Computed values

Compound, Symmetry, System, Method, Remark, Result, experimental value
MnCo3, R-3m, -, revPBE, -, magnetic moment 2.02 μB per atom, "Co0.75Mn0.25 (alloy, Fm-3m): saturation moment per atom 0.5 μB (magnetisation)"
ordered Ga0.5Al0.5N, Cm, -, DFT-PBE, -, density 4.616 g cm⁻³; average nearest-neighbour interatomic distance 1.919 angstrom, -
Co6ZrSiGe5, P-6m2, -, DFT-PBE, doubtful: it includes the strain energy of another functional's geometry, enthalpy of formation -0.36 eV atom⁻¹, -
ordered Si0.5Ge0.5, R-3m, "under uniaxial strain of +3% in the [11-20] direction, other dimensions fixed", GFN1-xTB (tight binding), -, computed band gap 0.00 eV, "Si0.5Ge0.5 (alloy, amorphous): optical gap 1.43 eV (film, hydrogenated a-Si,Ge:H, about 50 at.% Ge, magnetron sputtered, Tauc plot)"
B2Te3, R-3c, -, vdW-DF, -, computed band gap 0.88 eV, -
CsPbI3 (cesium lead triiodide), Pm-3m, lattice fixed to that of CsPbBr3, DFT (r2SCAN), -, average nearest-neighbour interatomic distance 3.219 angstrom; average distance from the I site to its 2 nearest neighbors 2.972 angstrom, -
Sr2TiRuO6, P4/mmm, at 6 GPa, hybrid DFT (HSE06), doubtful, maximum local spin moment 1.117 Bohr magnetons, -
ordered Ge1.5Si1.5N4, Pm, "+2.4% (100) biaxial strain, out-of-plane dimension fixed", PBE+D3(BJ), -, computed lowest direct bandgap 2.688 eV, -
Pt2Si (diplatinum silicide), P63/mmc, lattice fixed to that of Ni2Si, rSCAN, -, "near-Fermi-level density of states (DOS, window half-width ≈ 0.2 eV) 0.322 states/eV per atom", -
ordered Sc0.5In0.5N, R-3m, -, SevenNet-0 (machine-learned potential), -, Voigt–Reuss–Hill shear modulus 72.95 GPa; isotropic Young's modulus in the Voigt–Reuss–Hill (VRH) scheme 191.2 GPa; stiffness matrix element C11 283.2 GPa; stiffness matrix element C12 119.9 GPa; stiffness matrix element C13 103.6 GPa; stiffness matrix element C33 295.2 GPa, -
HfSnO4, Cmmm, "+3% (001) biaxial strain, out-of-plane dimension fixed", DFT-PBE, -, average nearest-neighbour interatomic distance 2.112 angstrom; shortest O nearest-neighbour distance 2.101 angstrom; maximum distance from O to its first-shell neighbors 2.177 angstrom, -
Ta3Mo3C4, P3m1, -, DFT-PBEsol, doubtful: it includes the strain energy of another functional's geometry, enthalpy of formation -0.34 eV atom⁻¹, -
AuBiSn2O6, Pmm2, -, DFT-PBE, -, computed band gap 0.44 eV, -
MnZn, Pm-3m, -, DFT-PBE, not the ground state, magnetic moment 1.43 μB per atom, -
Ni2AlFe, P4/mmm, under uniaxial strain of -1.5% in the [001] direction, DFT-PBE, -, average transverse strain 0.688 %, -
AgI (silver iodide), Fm-3m, -, MS2, -, volume per atom 27.7 Å³/atom, AgI (P6mm): volume 34.45 Å³/atom (diffraction)